DFT results

Q: What does PBE+rVV10L give for Ta2Nb3CN4 [#8]?
A: The calculated band gap is 0.00 eV.

Task: estimate the HSE06@PBE result for CsBiF4 [#166].
Answer: calculated band gap 6.10 eV

Task: estimate the rVV10 result for WMo3Te8 [#44] (-2.4% equibiaxial strain in (010)).
Answer: calculated band gap 0.67 eV

Q: What does HSEsol give for GaIn3N4 [#156]?
A: The calculated band gap is 0.79 eV.

Task: estimate the optB88-vdW result for CuScI3Br [#8] (cell parameters taken from CuGaI3Br).
Answer: calculated band gap 0.34 eV

Q: What does revPBE give for a sheet of ZnO?
A: The calculated band gap is 1.17 eV.

Task: estimate the LAK result for Au3CuSn4 [#10] (-1.6% equibiaxial strain in (010)).
Answer: calculated band gap 0.00 eV

Task: estimate the rSCAN result for Ta2W3N5 [#187].
Answer: calculated band gap 0.00 eV

Q: What does DFT-PBEsol give for ScNbMo2Fe2 [#44]?
A: The calculated band gap is 0.00 eV.

In the lab, unstrained MnPS3 (monoclinic, C2/m) shows a band gap of 3.0 eV.
Task: estimate the DFT-HSE06 result for MnPS3 [#12] (+2.4% (001) biaxial strain, out-of-plane dimension fixed).
Answer: calculated band gap 2.85 eV

Q: What does LAK give for V2Al5 [#127] (+0.5% equibiaxial strain in (001))?
A: The calculated band gap is 0.00 eV.

Q: What does GW (G0W0@PBE) give for Hf2ZrO6 [P-3m1]?
A: The calculated band gap is 5.15 eV.

Q: What does DFT-HSE06 give for In8WSSe6 [#156]?
A: The calculated band gap is 0.00 eV.

Q: What does DFT-HSE06 give for SnSiGe2 [R3m]?
A: The calculated band gap is 0.00 eV.

Q: What does DFT-PBEsol give for HfTi3Si4 [#47] ([001]–[100] shear strain: +2.25%)?
A: The calculated band gap is 0.00 eV.

In the lab, TaFeSb (F-43m) shows a band gap of 0.53 eV (room-temperature FTIR reflectance).
Task: estimate the GW (G0W0@PBE) result for half-Heusler TaFeSb.
Answer: calculated band gap 0.55 eV

Task: estimate the GW (G0W0@PBE) result for InGaAlP3 [#156] (+2% equibiaxial strain in (0001)).
Answer: calculated band gap 1.74 eV

Task: estimate the PBE0 result for RbKBrI [#123] (+3.6% equibiaxial strain in (001)).
Answer: calculated band gap 5.57 eV

As measured, unstrained MgSiN2 (wurtzite-type superstructure, orthorhombic, Pna21) has a band gap of 5.6 eV (powder, X-ray absorption and emission spectroscopy).
Task: estimate the DFT-PBEsol result for MgSiN2 [#156] (cell parameters taken from MgGeN2).
Answer: calculated band gap 1.04 eV

Q: What does DFT-PBE give for Ba2LaTaO6 [#38]?
A: The calculated band gap is 2.73 eV.

Task: estimate the PBE0 result for Zr3Ge3N8 [R3].
Answer: calculated band gap 4.20 eV

Q: What does HSE06@PBE give for Ga4SeS3 [#164] (P-3m1 site ordering, fraction of unlike pairs = 17%)?
A: The calculated band gap is 2.05 eV.

Task: estimate the PBEsol+U result for Nd2NiO4 [#139] (remark: not the ground state).
Answer: calculated band gap 0.00 eV

Q: What does RPBE give for Co4HfTaSi4 [#65]?
A: The calculated band gap is 0.00 eV.

Task: estimate the WC result for RuCo2PdSi8 [#160].
Answer: calculated band gap 0.00 eV

Task: estimate the HSE06@PBE result for BaSrHf2O6 [P4/mmm] (+2% biaxial strain in the (001) plane).
Answer: calculated band gap 5.23 eV

Task: estimate the DFT-PBEsol result for GaTaSi2 [#160] (under 8 GPa pressure).
Answer: calculated band gap 0.00 eV

Task: estimate the HSEsol result for Cd2Zn3S3Se2 [#160].
Answer: calculated band gap 2.19 eV

Task: estimate the HSE06@PBE result for TaSbO5 [#6].
Answer: calculated band gap 2.71 eV

Task: estimate the DFT-PBEsol result for CdZnSnO4 [Imma] (+1.6% biaxial strain in the (010) plane).
Answer: calculated band gap 0.36 eV

Q: What does SCAN give for a nanosheet of GeSSe (under an in-plane biaxial strain of +3%)?
A: The calculated band gap is 0.54 eV.

Q: What does DFT (LDA) give for Hf2Zr3N5 [#166]?
A: The calculated band gap is 0.00 eV.